DFT results

SevenNet-0 (machine-learned potential) predicts that AlZn2CuTe4 (Ama2, no. 40) has a formation energy of -0.43 eV/atom.

WC predicts that GaIn3As3P (P4/mmm, no. 123) (remark: doubtful: it includes the strain energy of another functional's geometry) has a formation energy of -0.04 eV/atom.

DFT-HSE06 gives TaTiNbW4Cr (R-3m) (R-3m order with 0% unlike pairs) (remark: doubtful: it includes the strain energy of another functional's geometry) a formation energy of 0.17 eV/atom.

DFT (LDA) gives A15 V3Ir (Pm-3n) (remark: doubtful: it includes the strain energy of another functional's geometry) a formation energy of -0.47 eV/atom.

PET-OMAD-S (machine-learned potential) predicts that Sn2MgS2Se (I4mm, no. 107) has a formation energy of -0.72 eV/atom.

MACE-MPA-0 (machine-learned potential) gives Sc4Sb2BiP (P-3m1) a formation energy of -0.98 eV/atom.

DFT (LDA) gives Pt2PdSrO6 (Cmmm, no. 65) a formation energy of -1.40 eV/atom.

SevenNet-l3i5 (machine-learned potential) gives Pt2InYO7 (Imma, no. 74) a formation energy of -1.53 eV/atom.

DFT-r2SCAN predicts that GaInAsSb (Pmmn, no. 59) (remark: doubtful: it includes the strain energy of another functional's geometry) has a formation energy of 0.00 eV/atom.

SevenNet-l3i5 (machine-learned potential) gives Mo2Hf5 (I4/mmm, no. 139) a formation energy of -0.03 eV/atom.

DFT-PBEsol gives Li3Zr2Hf (I4/mmm, no. 139) a formation energy of 0.42 eV/atom.

Measurements on MoTe2 (P21/m) find a formation enthalpy of -84 kJ/mol (powder, 298.15 K, quoted from O'Hare and Hope). DFT-r2SCAN predicts that 2H-molybdenum ditelluride (P6_3/mmc, no. 194) (remark: doubtful: it includes the strain energy of another functional's geometry) has a formation energy of -0.30 eV/atom.